DFT results

In<sub>4</sub>Al<sub>2</sub>P<sub>5</sub>Sb in Pm (-1.5% strain applied along the [001] axis) was studied in PET-OMAD-S (machine-learned potential), where its volume equals 24.7 Å³/atom.
La2ScAlO6 in P4/mmm was studied in PET-OMAD-S (machine-learned potential), where its volume equals 12.2 Å³/atom.
Within SevenNet-l3i5 (machine-learned potential), Sr2SeSO6 in Pm is found to have a volume of 15.5 Å³/atom.
Ga<sub>8</sub>SnGeO<sub>16</sub> in P-1 (-1% (010) biaxial strain) was studied in MACE-MPA-0+D3(BJ) (machine-learned potential), where its volume equals 11.4 Å³/atom.
Within DFT-PBE, Sn<sub>5</sub>S<sub>3</sub>Se<sub>2</sub> in Imm2 is found to have a volume of 26.4 Å³/atom.
SiS2 in P21/c (+1.5% biaxial strain in the (100) plane) was studied in PET-OMAD-S+D3(BJ) (machine-learned potential), where its volume equals 21.4 Å³/atom. In experiments on unstrained SiS2 (I-42d), the volume is 21.34 Å³/atom (diffraction).
In<sub>6</sub>PAs<sub>5</sub> in Pm was studied in DFT-r2SCAN, where its volume equals 28.0 Å³/atom.
Within DFT-PBEsol, Ba<sub>2</sub>ZrTiO<sub>6</sub> in Fm-3m is found to have a volume of 13.6 Å³/atom.
VMoGe<sub>2</sub>Si<sub>2</sub> in F222 was studied in DFT-r2SCAN, where its volume equals 14.0 Å³/atom.
TiNi<sub>4</sub>Al in F-43m (-1.6% (001) biaxial strain) was studied in DFT-PBEsol, where its volume equals 11.7 Å³/atom.
Hf2SSe3 in P3m1 was studied in optB88-vdW, where its volume equals 24.8 Å³/atom.
In<sub>2</sub>S<sub>3</sub> in R-3c (+0.8% (0001) biaxial strain) was studied in MACE-MPA-0 (machine-learned potential), where its volume equals 22.8 Å³/atom. Experiment gives unstrained In2S3 (R-3c) a volume of 21.83 Å³/atom (diffraction).
Al4Se3S in P3m1 was studied in PBE+D3(BJ), where its volume equals 23.7 Å³/atom.
cubic PbZrO<sub>3</sub> in Pm-3m (starting symmetry: Pmmm) was studied in SevenNet-l3i5 (machine-learned potential), where its volume equals 14.9 Å³/atom. Measurements on PbZrO3 (Pbam) find a volume of 14.25 Å³/atom (300 K, diffraction).
Ga<sub>2</sub>TeS in P4/mmm (external pressure of 1 GPa) was studied in PET-OMat-S (machine-learned potential), where its volume equals 22.1 Å³/atom.
TiMoS<sub>5</sub> in Pmn2<sub>1</sub> (external pressure of 2 GPa) was studied in DFT-PBEsol, where its volume equals 20.4 Å³/atom.
PdNi<sub>3</sub>Si<sub>4</sub> in Pm (-2% strain applied along the [001] axis) was studied in PET-OMat-S (machine-learned potential), where its volume equals 12.8 Å³/atom.
Within PET-MAD-S 1.6+D3(BJ) (machine-learned potential), Li<sub>4</sub>AsH in I4<sub>1</sub>/a (-2.25% strain applied along the [001] axis) is found to have a volume of 14.5 Å³/atom.
Within DFT-r2SCAN, Y<sub>2</sub>Ti<sub>2</sub>O<sub>5</sub>Se<sub>2</sub> in I4/mmm (external pressure of 4 GPa) is found to have a volume of 15.2 Å³/atom.
HfTi<sub>3</sub>O<sub>8</sub> in P2/m (-1.2% (001) biaxial strain) was studied in GFN1-xTB (tight binding), where its volume equals 9.7 Å³/atom.
zeta phase FeZn<sub>13</sub> was studied in DFT-PBEsol, where its volume equals 13.7 Å³/atom. As measured, it has a volume of 14.66 Å³/atom (293 K, diffraction).
PtTe in R-3m (-3.6% (10-10) biaxial strain) was studied in rev-vdW-DF2, where its volume equals 22.3 Å³/atom. Experiment gives unstrained PtTe (R-3m) a volume of 22.65 Å³/atom (diffraction).
Tl<sub>2</sub>Pb<sub>2</sub>CrO<sub>6</sub> in I4/mmm was studied in DFT-PBE, where its volume equals 15.4 Å³/atom.
Co<sub>6</sub>ZrSiGe<sub>5</sub> in P6mm (-1.5% (0001) biaxial strain) was studied in LAK, where its volume equals 12.9 Å³/atom.
Within DFT-r2SCAN, WRu in R-3m is found to have a volume of 14.9 Å³/atom.
HfTi<sub>3</sub>Si<sub>4</sub> in Pmmm (+3% (001) biaxial strain) was studied in SevenNet-l3i5 (machine-learned potential), where its volume equals 15.8 Å³/atom.
Li<sub>2</sub>TaNbO<sub>6</sub> in R-3 (+2% (10-10) biaxial strain) was studied in DFT-PBE, where its volume equals 11.2 Å³/atom.
ScGa4AlN6 in P3m1 was studied in DFT-PBE, where its volume equals 12.1 Å³/atom.
Within DFT-r2SCAN, Sr2HfNbO6 in Pmmm is found to have a volume of 13.5 Å³/atom.
Within DFT-PBE, sudburyite (PdSb) in P63/mmc is found to have a volume of 21.5 Å³/atom. In the lab, it shows a volume of 20.10 Å³/atom (diffraction).
Within PET-MAD-S 1.6 (machine-learned potential), ZrTi<sub>3</sub>Ge<sub>4</sub>Si<sub>4</sub> in C2 (+1% strain applied along the [001] axis) is found to have a volume of 15.6 Å³/atom.
In5AlN6 in P3m1 (-1.5% biaxial strain in the (0001) plane) was studied in DFT-PBE, where its volume equals 14.8 Å³/atom.